According to rVV10, WMo3Te8 in P-6m2 (+3% uniaxial strain along [1-100]) has a computed bandgap energy of 0.62 eV. At the HSE06@PBE level, BaSrZrSnO6 in F-43m (+1.6% biaxial strain in the (001) plane, other dimensions held) shows a computed bandgap energy of 5.79 eV. At the LAK level, Mo$_{3}$TiN$_{4}$ in No. 166 shows a computed bandgap energy of 0.00 eV. At the WC level, SrPSe$_{3}$ in No. 14 (-0.75% (001) biaxial strain) shows a computed bandgap energy of 2.20 eV. At the r²SCAN level, gamma-Li$_{3}$PO$_{4}$ (-1% (001) biaxial strain) shows a computed bandgap energy of 6.69 eV. Measurements on unstrained Li3PO4 (Pnma) find an optical gap of 8.16 eV (single crystal, 293 K, optical absorption edge at K = 100 cm-1). According to GGA-PBEsol, Ba$_{2}$GaTaO$_{6}$ in No. 123 has a computed bandgap energy of 1.21 eV. At the MS2 level, stannite Cu$_{2}$ZnGeTe$_{4}$ (+1% (100) biaxial strain) shows a computed bandgap energy of 0.00 eV. According to LDA, CoCuIn in P3m1 (+0.5% biaxial strain in the (0001) plane) has a computed bandgap energy of 0.00 eV.